We ran HSE06 on a sheet of Zr3S2Se3Te and found that its calculated widest DOS gap near the Fermi level EF is 0.673 eV and its calculated electronic gap between occupied and empty levels is 0.673 eV.

When a neutral Y-on-Ag antisite in Sr2YAgSe4 in P2/m (32-atom cell) is calculated with HSE06, the calculated widest DOS gap near the Fermi level EF is 1.607 eV and the calculated electronic gap between occupied and empty levels is 0.000 eV.

When neutral V_In in rhombohedral Cl6 Cs1 In1 K2 in R3 (40-site supercell) is calculated with HSE06, the calculated widest DOS gap near the Fermi level EF is 2.519 eV, the calculated electronic gap between occupied and empty levels is 2.519 eV, the net magnetic moment of the simulation cell (spin only) is 3 μB and the max. atomic spin moment ms is 0.456 μB.

When orthorhombic Au1 Ba1 La1 Te3 in Cmcm is calculated with r2SCAN, the calculated widest DOS gap near the Fermi level EF is 1.176 eV and the calculated electronic gap between occupied and empty levels is 1.176 eV.

When monoclinic Al2 Ge2 O7 in P21/m is calculated with HSE06, the calculated widest DOS gap near the Fermi level EF is 5.000 eV and the calculated electronic gap between occupied and empty levels is 5.000 eV.

When Te_Se in chalcopyrite AgGaSe2 in I-42d (on 1 of 16 sublattice sites) is calculated with HSE06, the calculated widest DOS gap near the Fermi level EF is 1.383 eV and the calculated electronic gap between occupied and empty levels is 1.383 eV. In the lab, undoped AgGaSe2 (I-42d) shows a band gap of 1.8 eV.

When neutral H_i in monoclinic Ca6 S5 in C2/m (33-site supercell) is calculated with r2SCAN+D4, the calculated widest DOS gap near the Fermi level EF is 2.423 eV and the calculated electronic gap between occupied and empty levels is 0.000 eV.

When Au_Sc in wolframite-type ScNbO4 (on 1 of 4 sublattice sites) is calculated with HSE12s, the calculated widest DOS gap near the Fermi level EF is 2.034 eV, the calculated electronic gap between occupied and empty levels is 2.034 eV, the net magnetic moment of the simulation cell (spin only) is 2 μB and the max. atomic spin moment ms is 1.042 μB. In the lab, undoped ScNbO4 (monoclinic wolframite-type, P2/c) shows a band gap of 4.8 eV (powder, UV-vis diffuse reflectance).

We ran PBE0 on neutral V_S (site 2 of 3) in orthorhombic ordered MoS1.5Se0.5 in Pmc21 (24-site supercell) and found that its calculated widest DOS gap near the Fermi level EF is 1.454 eV and its calculated electronic gap between occupied and empty levels is 1.454 eV. Experimentally, MoS1.5Se0.5 (alloy, P63/mmc) has an optical gap of 1.79 eV (1 layer, photoluminescence).

We ran HSE06 on Sn substituting for Bi in Ga4As3Bi in P-43m (1 in 4) and found that its calculated widest DOS gap near the Fermi level EF is 0.234 eV and its calculated electronic gap between occupied and empty levels is 0.000 eV.

When Se_As in monoclinic As1 H1 Sr1 in P21/m (on 1 of 16 sublattice sites) is calculated with r2SCAN+D3(BJ)-ATM, the calculated widest DOS gap near the Fermi level EF is 0.841 eV and the calculated electronic gap between occupied and empty levels is 0.000 eV.

When Mo_Ga in chalcopyrite CuGaTe2 (on 1 of 10 sublattice sites) is calculated with HSEsol, the calculated widest DOS gap near the Fermi level EF is 1.216 eV, the calculated electronic gap between occupied and empty levels is 1.216 eV, the net magnetic moment of the simulation cell (spin only) is 1 μB and the max. atomic spin moment ms is 0.873 μB. Experimentally, undoped CuGaTe2 (chalcopyrite, I-42d) has a band gap of 1.23 eV.

We ran PBEsol+D3 on In2Ga5P2As5 in Cm and found that its calculated widest DOS gap near the Fermi level EF is 0.427 eV and its calculated electronic gap between occupied and empty levels is 0.427 eV.

When MgSiO3 ilmenite is calculated with LAK, the calculated widest DOS gap near the Fermi level EF is 7.346 eV and the calculated electronic gap between occupied and empty levels is 7.346 eV. When MgSiO3 (enstatite, Pbca) is measured, the band gap is 8.8 eV (300 K, normal-incidence specular reflectance).

We ran vdW-DF2 on a neutral Ga vacancy (site 3 of 6) in Ga6AlP6As in R3m (42-atom cell) and found that its calculated widest DOS gap near the Fermi level EF is 0.837 eV and its calculated electronic gap between occupied and empty levels is 0.000 eV.

When neutral O_i in monoclinic ordered Mg0.5Cd0.5S0.5Se0.5 in Cm (36-site supercell) is calculated with r2SCANh, the calculated widest DOS gap near the Fermi level EF is 2.754 eV and the calculated electronic gap between occupied and empty levels is 2.754 eV.